HSE06+BSE gives GaAl2N3 (space group P4/nmm) (at 20 GPa) an index of refraction n at a wavelength of 589 nm accounting for electron-hole attraction of 2.280. When GaAl2N3 (alloy, P63mc) is measured, the refractive index is 2.176 (film, in the basal plane, prism coupling at 632.8 nm). HSE06+BSE predicts that RbMgCl3 (space group Pm-3m, No. 221) has an index of refraction n at a wavelength of 589 nm accounting for electron-hole attraction of 1.825. HSE06+BSE gives ordered KInSi0.5Ge1.5O6 (space group P1, No. 1) an index of refraction n at a wavelength of 589 nm accounting for electron-hole attraction of 1.877. HSE06+BSE predicts that GeTi3O8 (space group P2/m, No. 10) has an index of refraction n at a wavelength of 589 nm accounting for electron-hole attraction of 2.535.